Simulation summary

PET-OMAD-S (machine-learned potential) run on trigonal HfTi₂CN₂ (P3m1), under biaxial strain of -3% in the (112̄0) plane finished: mean atomic volume = 10 A^3/atom
LDA run on wurtzite GaAs (P63mc) finished: mean atomic volume = 22 A^3/atom; vs measured: GaAs (F-43m): volume 22.59 Å³/atom (diffraction)
GGA-PBEsol run on trigonal AlGa₃As₃Sb (P3m1) finished: mean atomic volume = 24 A^3/atom
GGA-PBEsol run on w-BN (P6₃mc), uniaxially strained by +1.5% along [0001] finished: mean atomic volume = 6 A^3/atom; vs measured: unstrained BN (F-43m): volume 5.91 Å³/atom (diffraction)